Calculated properties

According to PET-MAD-S 1.6 (machine-learned potential), W₃NbTa₂C₅ in P1, no. 1 has a heat of formation of -0.31 eV/atom.

At the HSE06@PBE level, an isolated sheet of ordered GaSe₀.₅S₀.₅ in R3m, no. 160 (1L) (remark: doubtful) shows an E_vac − E_VBM of 6.44 eV.

At the MACE-MPA-0 (machine-learned potential) level, the baddeleyite-type hafnium oxide(001) surface (d_slab = 10.3 Å) shows a surface energy σ of 1.19 J/m2.

According to GGA-PBE, the Al₂NP(11-20) surface in R3m, no. 160 (d_slab = 5.2 Å) has an E_vac − E_VBM of 5.31 eV.

According to PBEsol+D3(BJ), a neutral Al vacancy (site 3 of 3) in GaAl3P3As in Pmm2 (32-atom cell, from the pure elements) (remark: doubtful: it includes the strain energy of another functional's geometry) has a formation energy E_f of 4.42 eV.

According to B3LYP, wurtzite aluminum phosphide has a computed largest gap near E_F of 3.461 eV and a computed occupied-unoccupied gap of 3.461 eV. In experiments on AlP (zincblende, F-43m), the band gap is 2.45 eV (298 K, indirect).

According to GGA-PBE, ordered Si₀.₅Ge₀.₅ in R3m, no. 160 has a computed largest gap near E_F of 0.446 eV and a computed occupied-unoccupied gap of 0.446 eV. Experimentally, Si0.5Ge0.5 (alloy, amorphous) has an optical gap of 1.43 eV (film, hydrogenated a-Si,Ge:H, about 50 at.% Ge, magnetron sputtered, Tauc plot).

At the GGA-PBE level, Ga₂InSb₃ in Cm, no. 8 shows a mean atomic volume of 32.1 A^3/atom.

According to GGA-PBEsol, an isolated sheet of ordered Mg₀.₅Cd₀.₅I₂ (remark: doubtful: it includes the strain energy of another functional's geometry) has an enthalpy of mixing from the two-dimensional end members CdI₂ and MgI₂ of the same structure type of 2.401 meV per atom.

According to GGA-PBEsol, PtCu₃ in Pm-3m, no. 221 has a heat of formation of -0.13 eV/atom. In experiments on it, the formation enthalpy is -43.2 kJ/mol.

According to revTPSS, a neutral lithium interstitial in zincblende scandium nitride (32-atom cell, N-rich growth conditions) (remark: doubtful: it includes the strain energy of another functional's geometry) has a formation energy E_f of 0.22 eV.

According to LDA, Zn₈SeS₆O in F-43m, no. 216 has a ΔE_mix vs. P-43m Zn₄SeS₃ and P-43m Zn₄S₃O of 23.67 meV per atom.